DFT results

crystal & space group & system & theory & remark & result & measured \\
\hline
cubic AgAl$_{5}$Se$_{8}$ & No. 216 & - & WC & - & calculated VBM–CBM gap 0.28 eV & - \\
monoclinic Ce$_{2}$TaPO$_{8}$ & No. 8 & - & SevenNet-l3i5 (machine-learned potential) & - & formation energy per atom -2.76 eV atom⁻¹ & - \\
orthorhombic CoNi$_{4}$Si$_{10}$ & No. 71 & -2.4% biaxial strain in the (001) plane & PBEsol & - & atomic volume 12.5 Å³/atom & - \\
AlPN$_{2}$ & - & freestanding sheet & LDA & - & average electron effective mass 0.31 m_e & - \\
orthorhombic ordered BaZr$_{0.5}$Ti$_{0.5}$O$_{3}$ & No. 38 & -1.5% biaxial strain in the (001) plane & PBE & doubtful & directionally averaged hole effective mass (harmonic mean) 1.271 m_e & - \\
α-aluminium orthophosphate & - & -1% biaxial strain in the (0001) plane & HSE06@PBE & - & calculated direct band gap 7.500 eV & - \\
cubic Au (gold) & No. 225 & - & LAK & - & atomic volume 19.3 Å³/atom & volume = 16.88 Å³/atom (293 K, diffraction) \\
tetragonal AgZn & No. 123 & started as P4/mmm & rSCAN & - & near-Fermi-level density of states (DOS, window half-width ≈ 0.2 eV) 0.232 states/eV per atom; ⟨v$_{F}$⟩ 14.96 10⁵ m/s & - \\
CdNi3O4 & Pm-3m & -0.5% uniaxial strain along [111] & CHGNet 0.3.0 (machine-learned potential) & - & atomic volume 10.7 Å³/atom & - \\
cubic Mg$_{4}$ReN$_{4}$ & No. 215 & -1.5% biaxial strain in the (001) plane & PBEsol & - & net magnetic moment μ 0.20 Bohr magnetons per atom & - \\
tetragonal SnCuO$_{2}$ & No. 99 & - & r2SCAN & doubtful: it includes the strain energy of another functional's geometry & formation energy per atom -0.89 eV atom⁻¹ & - \\
monoclinic Zr$_{2}$PtNiSi$_{4}$ & No. 6 & - & PBEsol & - & formation energy per atom -0.75 eV atom⁻¹ & - \\
tetragonal CdLaScO$_{4}$ & No. 107 & - & r2SCAN & - & atomic volume 14.5 Å³/atom & - \\
orthorhombic K$_{2}$CoSi$_{2}$O$_{6}$ & No. 20 & - & PBE+U & - & formation energy per atom -2.65 eV atom⁻¹ & - \\
TiSi2C3 & I-4m2 & +2% biaxial strain in the (001) plane, other dimensions held & PBE & doubtful & ε(0) 16.6 & - \\
hexagonal CdAs & No. 194 & - & PET-OMAD-S (machine-learned potential) & - & bulk elastic modulus 69 GPa & - \\
cubic NiV$_{2}$ & No. 225 & - & PET-OMat-S (machine-learned potential) & - & elastic tensor component C$_{11}$ 150.3 GPa; elastic tensor component C$_{12}$ 135.6 GPa; elastic tensor component C$_{44}$ -5.30 GPa & - \\
monoclinic ordered WS$_{1.25}$Se$_{0.75}$ & No. 8 & +1% uniaxial strain along [001] & GFN1-xTB (tight binding) & - & calculated direct band gap 1.498 eV & - \\
cubic TiNF (titanium nitride fluoride) & No. 216 & - & PET-MAD-S 1.6+D3(BJ) (machine-learned potential) & - & lowest zone-centre optic mode frequency (negative when imaginary) 82.19 cm-1 & - \\
monoclinic MgZn$_{5}$O$_{6}$ & No. 8 & +2.4% biaxial strain in the (001) plane & PBE & - & atomic volume 12.7 Å³/atom & - \\
B6O & R-3m & -3% uniaxial strain along [0001] & r2SCAN & - & a-axis lattice constant 5.389 Å; unit-cell edge length c 11.91 Å; calculated density 2.689 g cm⁻³; average nearest-neighbor distance 1.565 Å; shortest O–X distance (X in the first shell) 1.495 Å; distance from oxygen to the furthest atom in its first coordination sphere 1.495 Å & unstrained B6O (B4C type, R-3m): density = 2.64 g/cm³ (powder); unstrained B6O (R-3m): a = 5.374, c = 12.331 Å (diffraction) \\
Mg2PbGeO4 & Cm & - & HSE06@PBE & - & calculated VBM–CBM gap 2.13 eV & - \\
trigonal TaMoS$_{2}$Se$_{2}$ & No. 156 & - & SevenNet-l3i5 (machine-learned potential) & doubtful: it includes the strain energy of another functional's geometry & formation energy per atom -0.81 eV atom⁻¹ & - \\
LiCr3O8 & Pnnm & +2% uniaxial strain along [001] & vdW-DF-cx & not the ground state & net magnetic moment μ 0.25 Bohr magnetons per atom & - \\